Simulation summary

Formula  Symmetry  Case  Functional  Result  experiment
W2FeB2  Immm  (112) surface  the study of adsorption in HSE06 (starting from r2SCAN's structures)  energy of oxygen adsorption with the Heyd–Scuseria–Ernzerhof (HSE06) functional -1.14 eV  -
Bi2Ir2O7  Fd-3m  neutral O vacancy  DFT (r2SCAN)  total magnetic moment change ΔM upon vacancy formation 0.00 Bohr magnetons  -
Pt5AgSi (111)  P4/mmm  -  DFT (r2SCAN)  electron work function 5.14 eV  -
InAsTe3  Cmc21  -  r2SCAN+rVV10  exfoliation energy 19.4 meV/Å^2  -
NaNiIO6  P312  -  r2SCAN+U  compression modulus 70 GPa  -
SrCaAl4 (111)  F-43m  -  DFT (r2SCAN)  surface energy γ 0.89 J/m2  -
NiAs-type TiAs  P63/mmc  -  DFT (r2SCAN)  elongation of the Wulff shape 1.11; Wulff shape flatness 1; Wulff area fraction of the main facet family 41 %; weighted surface energy of the Wulff shape 1.37 J/m2; energy of formation for a particle 5 nanometres in size -0.861 eV/atom; sphericity of the equilibrium crystal shape 0.95  -
sodium gallate  R-3m  -  DFT (r2SCAN)  density 5.08 g/cm3; E_hull (compound itself excluded from the hull) 16 meV per atom; cohesive energy E_c 4.44 eV/atom  NaGaO2 (β-NaFeO2 type, Pna21): density 3.91 g/cm³
EuRh3B  Pm-3m  -  the free ion's multiplets  effective magnetic moment of the free f ion at 300 K 3.1 Bohr magnetons  -
Ti3Ni4Si4  Immm  (001) surface  RPA, on RPBE's structures  adsorption energy of CO in the random phase approximation -1.95 eV  -
PrScGe  I4/mmm  -  DFT (r2SCAN)  E_form -0.83 eV/atom  -
Ti6AuZn  Fm-3m  -  DFT (r2SCAN)  computed band gap E_g 0.00 eV  -
Ti3W2O12  Pbcn  -  hybrid DFT (HSE06)  computed band gap E_g 3.76 eV  -
La16YNi7Ir8O48  P-1  -  r2SCAN+U  compression modulus 171 GPa  -
BaCa2MgSi2O8  P-3  -  hybrid DFT (HSE06)  net magnetic moment μ 0.00 Bohr magnetons per atom  -
Cs2Pd2Au  R-3m  -  r2SCAN+rVV10  E_form -0.14 eV/atom  -
Fe48Sn15Ge  Fmm2  -  DFT (r2SCAN)  max. atomic moment 2.78 Bohr magnetons; saturation magnetisation μ_0M_s 1.65 T; Fermi-level spin polarization magnitude 34 %; magnetic energy difference ΔE = E_other − E_FM (lowest-energy other order) 29 meV per magnetic atom  -
GdHg5 (010)  Cmmm  -  DFT (r2SCAN)  surface energy γ 0.43 J/m2  -
ZnMnGeO4  R-3  -  hybrid DFT (HSE06)  E_form -1.79 eV/atom  -
Ca2Hf3O8  C2/m  Fe at an interstitial site  the study of a defect (r2SCAN, against HSE06's band edges)  defect formation energy for a midgap Fermi level, minimized over the allowed atomic chemical potentials 1.18 eV; interstitial E_f at E_F = E_g/2 (elemental chemical potential) 1.18 eV  -
La8OsV7O32 (111)  P1  -  DFT (r2SCAN)  surface energy γ 0.54 J/m2  -
RuAsSe  P21/c  -  DFT (r2SCAN)  V/N 17.7 A^3/atom  -
Ba2SnTe3 (20-1)  C2/c  -  r2SCAN+rVV10  surface energy γ 0.33 J/m2  -
LaPdBi  F-43m  -  hybrid DFT (HSE06)  computed minimum direct band gap 0.96 eV; bandgap calculated with spin–orbit coupling (SOC) 0.24 eV  band gap 0.05 eV (polycrystal, Arrhenius slope of high-temperature resistivity)
BaCaSi  Pnma  -  hybrid DFT (HSE06)  computed band gap E_g 0.66 eV  -
Mg16OSe8S7  I-42m  -  r2SCANh  V/N 23.4 A^3/atom  -
NaSbSe2  R-3m  -  r2SCAN+rVV10  V/N 25.3 A^3/atom  -
RbPt4Si4 (110)  I4/m  -  DFT (r2SCAN)  electron work function 2.40 eV  -
Hf2NbTl  P4/mmm  -  DFT (r2SCAN)  rigidity modulus 48 GPa; elastic modulus 126 GPa  -
Hf5Ir3  P6122  (10-11) surface  DFT (r2SCAN)  surface energy γ 2.15 J/m2  -
LiLuCl4  P2/c  -  DFT (r2SCAN)  density 3.72 g/cm3; E_hull (compound itself excluded from the hull) 12 meV per atom; cohesive energy E_c 4.24 eV/atom  -
Heusler Pd2MnGe  Fm-3m  -  DFT (r2SCAN)  E_form -0.43 eV/atom  -